Simulation summary

Cl6 In2 Rb1 Ti1 in #146, -1.5% biaxial strain in the (0001) plane; MACE-MPA-0 (machine-learned potential); average volume per atom: 33.0 A^3/atom
N5 O2 Sc3 Ta2 in #139; MACE-MPA-0 (machine-learned potential); average volume per atom: 12.7 A^3/atom
Cd6 S1 Se1 Te8 Zn4 in #1, -1% biaxial strain in the (001) plane; Stillinger-Weber (force field); average volume per atom: 29.7 A^3/atom
Cu1 In2 Ni2 in #164, -1.5% biaxial strain in the (0001) plane; MACE-MPA-0 (machine-learned potential); average volume per atom: 16.1 A^3/atom
Ba3 Ge1 O1 in #221; LDA; average volume per atom: 29.0 A^3/atom
Sr2IrPt3In4 in P-4m2, at 6 GPa; r2SCAN+D3(BJ)+SOC; average volume per atom: 21.3 A^3/atom
Al5 As2 N1 Sb2 in #160; rVV10; average volume per atom: 23.6 A^3/atom
Br2 Cl4 Te1 Tl2 in #139; HSE06; average volume per atom: 32.0 A^3/atom
Ca1 Hf1 N2 in #129; PET-OMat-S (machine-learned potential); average volume per atom: 15.9 A^3/atom
Sr2YTaO6 in P21/c, at 4 GPa; PBEsol; average volume per atom: 13.6 A^3/atom; vs lab value: Sr2YTaO6 (P21/c) at ambient pressure: volume 14.04 Å³/atom (293 K, diffraction)
Cu9In2Ge in P4/mmm; r2SCAN; average volume per atom: 13.3 A^3/atom
N4 Zr5 in #166, at 15 GPa; r2SCAN; average volume per atom: 12.6 A^3/atom